Q: What does SCAN give for LaPd$_{2}$As$_{2}$ (No. 139)?
A: The a is 4.319 angstrom and the c-axis lattice parameter is 10.367 angstrom.

Task: estimate the LDA result for β-RuP4 (P-1).
Answer: a 4.674 angstrom, cell parameter along the b axis 7.092 angstrom, c-axis lattice parameter 7.468 angstrom, angle between the b and c axes 111.21 deg, angle β between lattice vectors a and c 90.35 deg and angle between the a and b axes 100.43 deg
As measured, it has a = 4.713 Å (diffraction, on the paper's own axes).

Q: What does r2SCAN+rVV10 give for Cs$_{2}$Hg$_{6}$S$_{7}$ (No. 102)?
A: The a is 14.006 angstrom and the c-axis lattice parameter is 4.173 angstrom.
Experimentally, it has a = 14.063, c = 4.189 Å (tetragonal, 215 K).

Task: estimate the r2SCAN0 result for LiSn2As2 (R-3m).
Answer: a 3.956 angstrom and c-axis lattice parameter 26.160 angstrom

Q: What does PBE+D3 give for Heusler Pd2ZrAl (Fm-3m)?
A: The a is 6.384 angstrom.
Experiment gives it a = 6.394 Å (polycrystal, powder X-ray diffraction).

Q: What does r2SCAN give for EuBiW$_{2}$O$_{9}$ (No. 62)?
A: The a is 32.385 angstrom, the cell parameter along the b axis is 5.664 angstrom and the c-axis lattice parameter is 3.994 angstrom.
When it is measured, a = 32.295, b = 5.652, c = 3.985 Å (293 K, diffraction, on the paper's own axes).

Q: What does HSE06+D3 give for Pb$_{7}$O$_{4}$(BO$_{3}$)Br$_{3}$ (No. 15)?
A: The a is 15.987 angstrom, the cell parameter along the b axis is 8.866 angstrom, the c-axis lattice parameter is 21.063 angstrom and the angle β between lattice vectors a and c is 97.53 deg.

Q: What does PBEsol give for osmium sesquisilicide (No. 60)?
A: The a is 11.133 angstrom, the cell parameter along the b axis is 8.965 angstrom and the c-axis lattice parameter is 5.574 angstrom.
Experimentally, it has a = 11.094, b = 8.927, c = 5.551 Å (diffraction, on the paper's own axes).

Q: What does RPBE give for barium copper sulfide fluoride (No. 129)?
A: The a is 4.191 angstrom and the c-axis lattice parameter is 9.228 angstrom.
As measured, it has a = 4.123, c = 9.033 Å.

Q: What does r2SCAN+rVV10 give for orthorhombic LaGaO3 (Pnma)?
A: The a is 5.480 angstrom, the cell parameter along the b axis is 7.752 angstrom and the c-axis lattice parameter is 5.512 angstrom.
In experiments on it, a = 5.492 Å (295 K, diffraction, on the paper's own axes).

Q: What does optB86b-vdW give for EuCd$_{2}$P$_{2}$ (No. 164)?
A: The a is 4.325 angstrom and the c-axis lattice parameter is 6.982 angstrom.
When it is measured, a = 4.325, c = 7.177 Å (trigonal CaAl2Si2-type, 298 K, XRD).

Q: What does r2SCANh give for delta-aluminium oxide hydroxide (No. 31)?
A: The a is 2.824 angstrom, the cell parameter along the b axis is 4.219 angstrom and the c-axis lattice parameter is 4.703 angstrom.
Measurements on it find a = 2.832, b = 4.224, c = 4.713 Å (diffraction, on the paper's own axes).

Task: estimate the HSE06 result for perovskite potassium zinc trifluoride (No. 221).
Answer: a 4.079 angstrom
As measured, it has a = 4.055 Å.

Task: estimate the LDA result for EuAuSb (P63/mmc).
Answer: a 4.624 angstrom and c-axis lattice parameter 7.908 angstrom
Experiment gives it a = 4.669, c = 8.486 Å.

Q: What does vdW-DF3-opt2 give for 2H-tungsten(IV) selenide (No. 194)?
A: The a is 3.296 angstrom and the c-axis lattice parameter is 13.033 angstrom.
As measured, it has a = 3.282, c = 12.96 Å (2H hexagonal, quoted from earlier work).

Task: estimate the r2SCANh result for Zn2In2S5 (R3m).
Answer: a 3.880 angstrom and c-axis lattice parameter 45.679 angstrom
In the lab, it shows a = 3.85, c = 46.27 Å (IIIa, 300 K).

Q: What does HSE06 give for mercury(II) sulfate (No. 31)?
A: The a is 6.582 angstrom, the cell parameter along the b axis is 4.864 angstrom and the c-axis lattice parameter is 4.910 angstrom.
When it is measured, a = 6.572, b = 4.778, c = 4.812 Å (diffraction, on the paper's own axes).

Q: What does rev-vdW-DF2 give for CsAg$_{5}$Te$_{3}$ (No. 136)?
A: The a is 14.636 angstrom and the c-axis lattice parameter is 4.561 angstrom.
When it is measured, a = 14.672, c = 4.601 Å (diffraction).

Task: estimate the BEEF-vdW result for TaCl4 (C2/m).
Answer: a 12.520 angstrom, cell parameter along the b axis 6.881 angstrom, c-axis lattice parameter 8.437 angstrom and angle β between lattice vectors a and c 130.92 deg
Experiment gives it a = 11.898, b = 6.775, c = 8.145 Å (diffraction cell quoted from ICSD 402406, on the paper's own axes).

Task: estimate the B3LYP result for osmium digermanide (No. 12).
Answer: a 9.098 angstrom, cell parameter along the b axis 3.158 angstrom, c-axis lattice parameter 7.816 angstrom and angle β between lattice vectors a and c 119.31 deg

Task: estimate the vdW-DF-cx result for Ba4B11O20F (Cmc21).
Answer: a 18.877 angstrom, cell parameter along the b axis 10.662 angstrom and c-axis lattice parameter 8.610 angstrom
As measured, Ba4B11O20F (Cmc21) has a = 18.811, b = 10.715, c = 8.603 Å (296 K, diffraction, on the paper's own axes).

Task: estimate the HSE06 result for alpha-dysprosium sesquisulfide.
Answer: a 7.287 angstrom, cell parameter along the b axis 3.873 angstrom and c-axis lattice parameter 15.130 angstrom
In experiments on it, a = 7.282, b = 3.878, c = 15.14 Å (295 K, powder X-ray diffraction, on the paper's own axes).

Task: estimate the rVV10 result for A15 trichromium silicide.
Answer: a 4.528 angstrom
In experiments on it, a = 4.55 Å (Cr3Si type (A15)).

Q: What does HSE06 give for corundum-type Co$_{4}$Nb$_{2}$O$_{9}$?
A: The a is 5.169 angstrom and the c-axis lattice parameter is 14.094 angstrom.
In experiments on Co4Nb2O9 (P-3c1), a = 5.177, c = 14.168 Å (Nb2Mn4O9 type).

Q: What does optB86b-vdW give for AlB2-type magnesium diboride (No. 191)?
A: The a is 3.076 angstrom and the c-axis lattice parameter is 3.506 angstrom.
Measurements on it find a = 3.086, c = 3.521 Å (hexagonal, P6/mmm, powder, 300 K, diffraction).

Task: estimate the HSE06 result for nickel(II) niobate (No. 60).
Answer: a 14.066 angstrom, cell parameter along the b axis 5.695 angstrom and c-axis lattice parameter 5.009 angstrom
When NiNb2O6 (Pbcn) is measured, a = 14.022, b = 5.675, c = 5.015 Å (diffraction, on the paper's own axes).

Q: What does r2SCAN0 give for Co3Al2Si3O12 (Ia-3d)?
A: The a is 11.382 angstrom.
Experiment gives it a = 11.46 Å (diffraction).

Task: estimate the r2SCAN+rVV10 result for YNiC$_{2}$ (No. 38).
Answer: a 3.594 angstrom, cell parameter along the b axis 4.477 angstrom and c-axis lattice parameter 5.969 angstrom
In experiments on it, a = 3.572, b = 4.507, c = 6.032 Å (single crystal, 320 K, single-crystal X-ray diffraction, on the paper's own axes).

Q: What does BEEF-vdW give for Mo3Sb7 (Im-3m)?
A: The a is 9.709 angstrom.
When Mo3Sb7 (Im-3m) is measured, a = 9.569 Å (cubic Ir3Ge7-type, 300 K, powder X-ray diffraction).

Task: estimate the HSE06+D3 result for hexagonal tantalum disilicide.
Answer: a 4.702 angstrom and c-axis lattice parameter 6.484 angstrom
Measurements on it find a = 4.784, c = 6.568 Å.

Task: estimate the r2SCAN+rVV10 result for Tl2Cd2(SO4)3 (P213).
Answer: a 10.254 angstrom
In the lab, it shows a = 10.421 Å (295 K, diffraction).

Q: What does r2SCANh give for half-Heusler LuPtBi?
A: The a is 6.608 angstrom.
When it is measured, a = 6.58 Å (half-Heusler (MgAgAs type), single crystal, X-ray diffraction).